First-principles data

SrFe2PbO6 (No. 123)
functional: PET-OMat-S (machine-learned potential)
volume per atom: 12.0 A^3/atom

beta-brass (CuZn) (No. 221)
functional: PBEsol
volume per atom: 12.4 A^3/atom
lab value: volume = 12.77 Å³/atom (diffraction)